With HSE06, we obtain for Tl2Cu2SnTe4 (space group Fmm2) a computed least direct gap of 0.94 eV.

Calculations on monoclinic Sn15TiZn8O40 (space group Cm) with HSEsol yield a volume of 12.6 Å³ per atom.

With r²SCAN, we obtain for Hf15PtC8N8 (space group P1) a density of 13.09 g/cm³, an energy above competing phases of 112 meV/atom, a cohesive energy of 7.66 eV/atom and a states at Fermi level of 0.16 per eV per atom.

Calculations on the orthorhombic Pt3Ta (0 1 1) surface (space group Pmmn) with r²SCAN yield a surface energy of 2.40 J/m².

With r²SCAN, we obtain for the (631) surface of WMo8 (space group I4/mmm) a surface energy of 3.18 J/m².

Calculations on trigonal Bi2Pb5S8 (space group P-3m1) with G0W0 with spin-orbit coupling yield a computed band gap of 0.68 eV.

With an optimally tuned hybrid (PBE-based, with a spin-orbit correction), we obtain for RuTeSe (space group P213) a computed excess of the least direct gap over the band gap, by the optimally tuned hybrid of 0.26 eV.

With r²SCAN, we obtain for cubic CdNi6La12 (space group Im-3) a volume of 28.0 Å³ per atom.

Calculations on rhombohedral Ga2Sr3O6 (space group R-3m) with r2SCAN+U yield a volume of 16.2 Å³ per atom.

Calculations on the orthorhombic RuV20Si4C7 (0 0 1) surface (space group Cmm2) with r²SCAN yield a surface energy of 2.53 J/m².

Calculations on the orthorhombic BiGaLaSb (1 3 1) surface (space group C222_1) with r²SCAN yield an adsorption energy of whole H2 in r2SCAN of -0.16 eV.

Calculations on triclinic WScN2 (space group P-1) with G0W0 with spin-orbit coupling yield a computed band gap of 0.65 eV.

Calculations on YIn3Se6 (space group R3) with the study of doping limits (r2SCAN, against HSE06's band edges) yield a n-type doping limit below the conduction-band bottom of -0.72 eV and a p-type doping limit above the valence-band top of 0.56 eV.

Calculations on Ag24RuP7Te32 (space group Cm) with r2SCAN+rVV10 yield a density of 6.23 g/cm³, an energy above competing phases of 129 meV/atom, a cohesive energy of 2.89 eV/atom and a states at Fermi level of 0.00 per eV per atom.

With r²SCAN, we obtain for cubic manganese(IV) oxide (space group Fd-3m) a volume of 10.7 Å³ per atom. When MnO2 (P42/mnm) is measured, the volume is 9.30 Å³/atom (diffraction).

Calculations on cubic Ni4Cu3ErO12 (space group Im-3) with r²SCAN yield a formation energy of -1.31 eV per atom.

Calculations on triclinic copper(II) orthovanadate (space group P-1) with HSE06 yield a volume of 12.8 Å³ per atom. In experiments on Cu3V2O8 (P-1), the volume is 11.98 Å³/atom (diffraction).

With the study of a defect (r2SCAN, against HSE06's band edges), we obtain for chlorine at an interstitial site in tetragonal ZnCdSi2P4 (space group I-4) a defect's formation energy in mid-gap, under the growth that favours it of 3.43 eV and an interstitial's formation energy in mid-gap, from its element of 1.71 eV.

Calculations on Ag2CdSnTe3Se (space group Cm) with r2SCAN+rVV10 yield a bulk modulus of 45 GPa.

With r2SCANh, we obtain for tetragonal Zn16Hg7Mg8SrS32 (space group P-42m) a computed band gap of 2.74 eV.

With PBEsol, we obtain for Ir3Zn (space group R-3m) a formation energy of -0.05 eV per atom.

Calculations on Ag2SiF6 (space group C2/m) with r2SCAN+rVV10 yield a bulk modulus of 37 GPa.

With r²SCAN, we obtain for clinopyroxene ZnSiO3 (space group C2/c) a volume of 11.1 Å³ per atom. Measurements on ZnSiO3 (C2/c) find a volume of 11.05 Å³/atom (diffraction).

With r²SCAN, we obtain for the hexagonal Pt2ScB (21-30) surface (space group P6_222) a surface energy of 1.89 J/m².

With r²SCAN, we obtain for FeCo5 (space group Cmmm) a largest atomic moment of 2.99 μB, a magnetisation of 2.17 T, a size of the spin polarisation at Fermi level of 65 % and a lead of parallel spins over the best other order of 100 meV per magnetic atom.

With r2SCAN+rVV10, we obtain for orthorhombic PdBa2O3 (space group Immm) a surface energy of the lowest termination of the easiest face of 0.65 J/m².

Calculations on orthorhombic TiSc2O5 (space group Cmcm) with r²SCAN yield a formation energy of -3.66 eV per atom.

Calculations on AgHg2GaS4 (space group I-42m) with HSE06 yield a computed band gap of 1.22 eV.

Calculations on orthorhombic Sn3AgSe4 (space group Cmmm) with r2SCAN+rVV10 yield an elongation of the equilibrium shape of 1.01, a flatness of the equilibrium shape of 1, a share of the equilibrium shape on its main form of face of 29 %, a mean surface energy of the equilibrium shape of 0.426 J/m², a formation energy of a 5 nm particle of -0.298 eV per atom and a sphericity of the equilibrium shape of 0.95.

With r²SCAN, we obtain for the (10-1) surface of Mn4FeGa (space group C2/m) a surface energy of 1.92 J/m².

Calculations on Cs2CoSiO4 (space group Cmc21) with r2SCAN+U (on a learned potential's structures, which DFT didn't relax again where its forces were small, with any size correction from that potential's own relaxations) yield a migration barrier for interstitial Cu along the easiest path of 0.745 eV.

Calculations on helium at an interstitial site in hexagonal Ru5Ni (space group P-62m) with r²SCAN (remark: in a cell of 18 atoms) yield a binding energy of one added He atom of -5.00 eV and a volume that one added He atom takes up of 6.2 Å³.